Calculated properties

crystal & space group & system & lab value & method & remark & result \\
\hline
hexagonal VTi3O8 & P63mc, hexagonal & - & - & r2SCAN & doubtful: it includes the strain energy of another functional's geometry & total energy with respect to the Cmmm (form 1) structure 109.7 meV atom⁻¹ \\
tetragonal WSe3 & P-421m, tetragonal & - & - & HSE06 & - & calculated min. direct gap 1.367 eV \\
L12 Fe3Ni & Pm-3m & - & - & SCAN & doubtful: it includes the strain energy of another functional's geometry & heat of formation 0.03 eV per atom \\
monoclinic BiAsSe4 & Cm, monoclinic & - & - & PET-OMat-S (machine-learned potential) & - & cell volume per atom 27.5 Å^3/atom \\
MgSiNSb & P3m1 & +2% uniaxial strain along [0001], other dimensions held & - & RPBE & doubtful: the gap is so narrow that the bands may be crossed or inverted & calculated min. direct gap 0.107 eV \\
antiperovskite Na3OCl & - & - & - & r2SCAN & - & static dielectric constant κ 14.8 \\
hexagonal MnAgO2 & P63/mmc, hexagonal & on the lattice of AgNiO2 & - & vdW-DF & - & net magnetic moment μ 0.53 μB/atom \\
orthorhombic TiZrO4 & Pmma, orthorhombic & +0.75% uniaxial strain along [010] & unstrained TiZrO4 (orthorhombic, Pbcn): density 5.15 g/cm³ (theoretical density from unit cell) & PBEsol & - & a-axis length 3.890 Å; b-axis length 3.908 Å; unit cell dimension c 10.10 Å; volumetric mass density 4.391 g/cm^3; mean distance to the closest neighbouring atom 1.985 Å; distance from zirconium to the closest atom in its first coordination shell 2.031 Å \\
rhombohedral ZnMgNBr & R3m, rhombohedral & at 1 GPa & - & PBE+D3(BJ) & - & electron effective mass 0.16 m₀ \\
rhombohedral NbLiO3 & R3, rhombohedral & R3 order with 43% unlike pairs & NbLiO3 (rhombohedral, R3c): formation enthalpy -1342 kJ/mol (powder, 298 K, oxide melt solution calorimetry with thermochemical cycle) & PBEsol & - & heat of formation -2.53 eV per atom \\
monoclinic MnGeS2 & C2/m, monoclinic & -1.5% biaxial strain in the (001) plane, other dimensions held & - & LDA+U & - & net magnetic moment μ 0.00 μB/atom \\
Cd3ZnS4 & P-43m & - & - & PBE & without LO-TO splitting & top zone-centre optical mode 282 cm^-1 \\
orthorhombic AgPtCoRu & Pmmm, orthorhombic & - & - & MACE-MPA-0 (machine-learned potential) & - & heat of formation 0.37 eV per atom \\
monoclinic GaAlIn2Lu2N6 & Pm, monoclinic & - & - & MACE-MPA-0+D3(BJ) (machine-learned potential) & - & wavenumber of the lowest-lying optical phonon at the Brillouin zone centre (negative if imaginary) 85.70 cm^-1 \\
WSeTe & - & sheet, +2% uniaxial strain in its plane, at right angles to a shortest lattice vector, other dimensions held & - & HSE06 & - & calculated min. direct gap 1.835 eV \\
tetragonal Ni8CoFe2Cr & P4/mmm, tetragonal & - & - & MEAM (force field) & - & wavenumber of the lowest-lying optical phonon at the Brillouin zone centre (negative if imaginary) 101.7 cm^-1 \\
tetragonal SnSi3 & P-4m2, tetragonal & - & - & r2SCAN & - & cell volume per atom 23.4 Å^3/atom \\
trigonal In3SbBi2 & P3m1, trigonal & - & - & PBEsol & - & a-axis length 4.688 Å; unit cell dimension c 11.49 Å; volumetric mass density 6.713 g/cm^3; mean distance to the closest neighbouring atom 2.857 Å \\
InGa2AlP4 & Pm & - & - & PBEsol & - & cell volume per atom 21.4 Å^3/atom \\
graphite (C) & P63/mmc & - & bulk modulus 34 GPa (graphite, crystalline graphite) & GFN1-xTB (tight binding) & - & B0 181 GPa \\
C14 Laves phase Fe2Ti & P63/mmc, hexagonal & +1.2% uniaxial strain along [0001] & - & SevenNet-l3i5 (machine-learned potential) & - & ΔE vs. the undeformed cell 0.718 meV atom⁻¹; stress along the uniaxial loading direction (positive for tension) 1.554 GPa \\
NiSi2 & Fm-3m & at 16 GPa & NiSi2 (cubic, Fm-3m) at ambient pressure: density 4.89 g/cm³; NiSi2 (Fm-3m) at ambient pressure: a = 5.406 Å (diffraction) & PBE & - & a-axis length 5.284 Å; volumetric mass density 5.172 g/cm^3; mean distance to the closest neighbouring atom 2.288 Å; distance from silicon to the closest atom in its first coordination shell 2.288 Å; longest Si–neighbour distance in the first coordination sphere 2.288 Å; dilatation ΔV/V -8.591 % \\
cubic HgMgLi2 & Fm-3m, cubic & - & - & MS2 & - & heat of formation -0.30 eV per atom \\
tetragonal PbLi2GeS4 & I-4, tetragonal & -2% biaxial strain in the (001) plane & - & PBEsol & - & out-of-plane strain normal to (001) 2.581 % \\